compound  symmetry  system  expt.  functional  remark  energy of formation [eV per atom]
wurtzite BeO  -  -  formation enthalpy = -145.4 kcal/mol, or -3.153 eV/atom (α, 298 K)  MACE-MPA-0+D3(BJ) (machine-learned potential)  -  -2.91
Ni₂Ge  #194  -  Ni2Ge (Pnma): formation enthalpy = -111 kJ/mol  revPBE  -  -0.26
NiTaSi₄  #166  -  -  WC  doubtful: it includes the strain energy of another functional's geometry  -0.25
Ge₂BiSb₃S₈  #8  -  -  rev-vdW-DF2  -  -0.18
ilmenite TiNiO₃  #148  -  formation enthalpy = -1201 kJ/mol (298 K)  AM05  doubtful: it includes the strain energy of another functional's geometry  -2.10
Sn₆GeSi₉  #160  -  -  DFT-PBE  -  0.15
InScY₂N₄  #99  -  -  DFT-PBEsol  -  -1.38
PdZrTe₂S₂  #10  -  -  DFT-r2SCAN  -  -0.73
Na₂SiO₃  #36  -  formation enthalpy = -2.6859 eV/atom (298 K)  DFT-PBEsol  -  -2.41
AuIn3  P63/mmc  -  -  DFT-PBEsol  -  0.01
AlAgSSe  #9  -  -  DFT-PBEsol  -  -0.66
Pt₂Fe₃Re₃  #38  -  -  MACE-MPA-0 (machine-learned potential)  -  -0.07
AlInPAs  #160  -  -  PET-OMat-S (machine-learned potential)  -  -0.34
CuMnTe₂  #123  -  -  DFT-r2SCAN  doubtful: it includes the strain energy of another functional's geometry  -0.19
In₂Sc₃N₅  #71  -  -  DFT-PBE  doubtful: it includes the strain energy of another functional's geometry  -0.99
Au₄OS  #215  -  -  DFT-PBE  -  -0.02
AlGa₃  #187  -  -  DFT-PBE  -  0.04
Hg₃MgS₂Se₂  #38  -  -  DFT-PBEsol  -  -0.45
Ni2MnIn  Fm-3m  -  formation enthalpy = -98 kJ/mol (give or take 0.021, by direct reaction calorimetry)  WC  -  -0.06
wolframite-type TaScO₄  -  -  -  SevenNet-0 (machine-learned potential)  -  -3.24
Sb₂Te₃  -  two-dimensional crystal  -  DFT-PBEsol  -  -0.08
Ti₂Pt  #71  -  -  DFT-PBE  -  -0.29
Cd4SSeTe2  Pm  -  -  DFT-r2SCAN  doubtful: it includes the strain energy of another functional's geometry  -0.63
Sn₂Ag₃Co₃  #25  -  -  DFT-r2SCAN  doubtful: it includes the strain energy of another functional's geometry  0.28